formula, symmetry, system, method, remark, calculated smallest valence-to-conduction band gap at the same k-point [eV], lab value
CsO₃Cl(100) surface, Pmn2₁, film thickness 6.6 Å, HSE06@PBE, -, 6.735, -
ordered Mg₀.₅Zn₀.₅Se(101̄0) surface, R3̄m, film thickness 5.5 Å, HSEsol, -, 1.920, -
hexagonal CdS(112̄0) surface, -, film thickness 8.3 Å, PBE0@PBE, -, 3.526, bulk CdS (P63mc): band gap = 2.4 eV (295 K)
B₂NP(112̄0) surface, R3m, film thickness 8.7 Å, DFT (PBE), -, 1.004, -
GeSiO4, Pc, -, PBE0@PBE, -, 7.000, -
HgZnSe2, P3m1, "(11-20) surface, 8.3 Å film", r2SCAN meta-GGA, -, 1.558, -
MoSSe, P6₃mc, -, PBE0@PBE, -, 2.889, -
monoclinic InGaO₃, -, -, PBE0@PBE, -, 4.205, "band gap = 3.3 eV (β-Ga2O3 type, approximate)"
beta-Ga₂O₃(110) surface, C2/m, film thickness 9.0 Å, PBE+D3(BJ), -, 1.815, "bulk Ga2O3 (β, C2/m): smallest direct gap = 4.9 eV (ARPES)"
monoclinic ZrO₂, P2₁/c, -, PBE0@PBE, -, 6.369, "smallest direct gap = 5.3 eV (monoclinic, electron energy loss spectroscopy)"
BiSbSeTe2, C2/m, "sheet, 2 layers", HSE06@PBE, -, 0.759, -
phenacite-type Ge₃N₄(0001) surface, -, film thickness 4.6 Å, HSE06@PBE, -, 1.615, -
Ti₃SnS₈, P3̄m1, "free-standing 2D crystal, 2-layer-thick film", r²SCAN+rVV10, doubtful: the gap is so narrow that the bands may be crossed or inverted, 0.036, -
Mg₃SSe₂(101̄0) surface, P3̄m1, film thickness 9.8 Å, HSE06@PBE, -, 1.648, -
Mo2SSe2Te, P21/m, "sheet, 1 layer", DFT (PBE), -, 1.367, -
FePSe₃, R3̄, "free-standing 2D crystal, 2-layer-thick film", DFT-LDA, doubtful: the gap is so narrow that the bands may be crossed or inverted, 0.149, "bulk FePSe3 (rhombohedral, R-3): optical gap = 1.3 eV"
BaH₂(100) surface, Pnma, film thickness 9.9 Å, HSE06@PBE, -, 4.037, -
CdTeMoO₆, P4̄2₁m, -, GLLB-SC, -, 4.822, band gap = 3.59 eV (tetragonal)
ZnSnPAs(010) surface, Cc, film thickness 4.1 Å, HSE03, -, 1.765, -
4H-SiC, P63mc, "(10-10) surface, 5.3 Å film, hydrogen-capped", RPBE+D3, -, 3.204, "bulk SiC (3C, F-43m): smallest direct gap = 6.0 eV (298 K)"
TiGeO₄(010) surface, Cmmm, film thickness 12.9 Å, DFT (PBEsol), -, 1.334, -
GeSb₂Te₄, R3m, -, vdW-DF2, -, 0.238, -
zinc blende GaSb(110) surface, -, film thickness 17.1 Å, DFT-LDA, -, 0.559, "bulk GaSb (zinc blende, F-43m): band gap = 0.81 eV (0 K, low-temperature photoluminescence)"
Cs₂O, R3̄m, -, r2SCAN meta-GGA, -, 1.235, "smallest direct gap = 2.2 eV (powder, 4.2 K, optical absorption)"